DFT results

Compound	Space group	Case	Theory	Remark	Result	experiment
rhombohedral tungsten disulfide	-	-	r²SCAN+D3(BJ)	-	CBM effective mass 0.56 m₀	-
PbSiAs2	R3m	+1.5% biaxial strain in the (0001) plane	PBE+D3(BJ)	-	length of lattice vector a 3.936 Å; c lattice constant 25.98 Å; mass density 5.505 g/cm3; mean NN distance 2.463 Å; shortest As–neighbor distance in the first coordination shell 2.313 Å; longest center-to-vertex distance in the As coordination polyhedron 2.488 Å	-
Ba2GaSbO6	P4/mmm	-	DFT (PBE)	-	atomic volume 13.8 Å^3/atom	-
orthorhombic WMo2ReS8	Pmm2	-1.5% uniaxial strain parallel to [001]	GFN1-xTB (tight binding)	doubtful: it relaxed to a cell whose proportions differ from the given one's by over 8%	density of states N(E) averaged over approximately EF ± 0.4 eV 0.209 states/eV per atom; energy relative to the unstrained structure 1.501 meV atom⁻¹; axial stress under uniaxial loading (tensile positive) -1.772 GPa	-
trigonal strontium cerate	P3m1	-3% equibiaxial strain in (0001), other strain components zero	DFT (PBE)	doubtful	CBM effective mass 9.03 m₀	-
rhombohedral NiPt	R-3m	+2.4% uniaxial strain parallel to [0001]	MACE-MPA-0 (machine-learned potential)	-	energy relative to the unstrained structure 6.253 meV atom⁻¹; axial stress under uniaxial loading (tensile positive) 6.002 GPa	-
A15 Ti3Ir	Pm-3n	biaxial ε∥ = -1%, (111) plane	MACE-MPA-0 (machine-learned potential)	-	atomic volume 15.3 Å^3/atom	unstrained Ti3Ir (Pm-3n): volume = 15.71 Å³/atom (diffraction)
trigonal Cd2AsBr	P3m1	-	PBEsol+D3(BJ)	-	formation enthalpy -0.25 eV atom⁻¹	-
rutile SnO2	P42/mnm	+1% biaxial strain in the (001) plane	DFT (PBE)	doubtful	static dielectric constant κ 13.0	unstrained SnO2 (P42/mnm): static permittivity = 9 (ceramic)
c-silicon	-	-	DFT (PBE)	-	length of lattice vector a 5.475 Å; mass density 2.273 g/cm3; mean NN distance 2.371 Å; minimum distance from Si to any other atom 2.371 Å	a = 5.43 Å (diamond, 300 K), density = 2.3 g/cm³ (bulk)
orthorhombic Zr3Ag3Au2	Pmm2	-	PET-OMat-S (machine-learned potential)	-	lowest optical-branch frequency at the BZ center (negative for an imaginary mode) -54.49 cm⁻¹	-
KHV2O6	R3	-	vdW-DF-C09	doubtful	CBM effective mass 2.92 m₀	-
monoclinic NbWN2Cl2	Cm	biaxial ε∥ = -2.4%, (100) plane	PBE+D3(BJ)	-	length of lattice vector a 11.14 Å; lattice constant b 3.003 Å; c lattice constant 5.206 Å; mass density 7.254 g/cm3; mean NN distance 2.167 Å; shortest W–neighbor distance in the first coordination shell 1.980 Å	-
zincblende boron phosphide	F-43m	biaxial ε∥ = -1.5%, (111) plane	DFT (PBE)	-	average electronic part of the relative permittivity 9.151; mean long-wavelength refractive index 3.025; Δn (ne − no) 0.031	unstrained BP (F-43m): refractive index = 3.1 (at 589 nm); unstrained BP (zincblende, F-43m): electronic permittivity = 8.6
rhombohedral ordered ZnS0.4Te0.6	R3m	-0.75% uniaxial strain parallel to [1-100]	DFT (PBEsol)	-	mean transverse normal strain 0.214 %	-
trigonal TeSe	P3_221	+1.6% equibiaxial strain in (0001), other strain components zero	DFT-LDA	without LO-TO splitting	top zone-centre optical mode 172 cm⁻¹	-
orthorhombic ordered HgS0.5Se0.5	Pmc2_1	-	DFT (PBEsol)	-	lowest optical-branch frequency at the BZ center (negative for an imaginary mode) 20.42 cm⁻¹	-
hexagonal H4AsF	P6_3mc	-	DFT (PBE)	-	average electronic part of the relative permittivity 1.617; mean long-wavelength refractive index 1.271; Δn (ne − no) 0.085	-
NbOBr3	C2/m	-	r2SCAN meta-GGA	doubtful	hole eff. mass (directional harmonic avg.) 1.017 m₀	-
NaAgH2S2	Pccm	-	DFT (PBE)	-	formation enthalpy -0.38 eV atom⁻¹	-
monoclinic Mg2LaNbO6	C2/m	-	MACE-MPA-0 (machine-learned potential)	-	modulus of rigidity (Hill average) 41.35 GPa; isotropic Young's modulus in the Voigt–Reuss–Hill (VRH) scheme 111.2 GPa; νH 0.344; polycrystalline longitudinal sound velocity 6.222 km/s; polycrystalline shear wave velocity 3.032 km/s; Debye temperature ΘD from the average sound velocity 421.8 K	-
orthorhombic ZrWO5	Pmn2_1	-	DFT (PBE)	-	formation enthalpy -2.63 eV atom⁻¹	-
trigonal BaK2S2	P-3m1	-	DFT-LDA	doubtful	hole eff. mass (directional harmonic avg.) 2.421 m₀	-
hexagonal K3Cl2I	P-6m2	external pressure of 6 GPa	DFT (PBEsol)	-	hole eff. mass (directional harmonic avg.) 0.735 m₀	-
hexagonal W2MoReS8	P-6m2	+3% shear, axes [1-100] and [11-20]	r²SCAN+D3(BJ)	-	computed energy band gap 0.00 eV	-
orthorhombic TaTiN2	Imm2	biaxial ε∥ = +3%, (010) plane	DFT (PBE)	-	density of states N(E) averaged over approximately EF ± 0.2 eV 0.729 states/eV per atom; mean Fermi velocity ⟨vF⟩ 2.309 10⁵ m/s; energy relative to the unstrained structure 36.53 meV atom⁻¹; mean in-plane stress σ∥ (positive = tensile) 18.35 GPa	-
hexagonal BeAl	P-6m2	-	DFT (PBE)	-	atomic volume 12.8 Å^3/atom	-
orthorhombic W2MoVS8	Pmm2	-	PBE+D3(BJ)	-	length of lattice vector a 3.150 Å; lattice constant b 11.88 Å; c lattice constant 5.463 Å; mass density 6.261 g/cm3; mean NN distance 2.378 Å; shortest Mo–neighbor distance in the first coordination shell 2.384 Å	-
trigonal Zr2SSe2Te	P3m1	+1% uniaxial strain parallel to [1-100]	PBE+D3(BJ)	-	length of lattice vector a 3.704 Å; c lattice constant 25.19 Å; mass density 5.585 g/cm3; mean NN distance 2.689 Å; shortest Te–neighbor distance in the first coordination shell 2.910 Å; longest center-to-vertex distance in the Te coordination polyhedron 2.933 Å	-
AlPN2	P-6m2	-	PBE+D3(BJ)	-	lowest optical-branch frequency at the BZ center (negative for an imaginary mode) -427.4 cm⁻¹	-
rhombohedral ordered Mg0.6Zn0.4O	R-3m	-1.5% uniaxial strain parallel to [0001]	DFT (PBE)	-	hole eff. mass (directional harmonic avg.) 1.192 m₀; energy relative to the unstrained structure 2.025 meV atom⁻¹; axial stress under uniaxial loading (tensile positive) -4.138 GPa	-
tetragonal CuMnSb	I-4m2	-	r2SCAN meta-GGA	-	computed energy band gap 0.00 eV	CuMnSb (F-43m): band gap = 0 eV (a metal, no gap)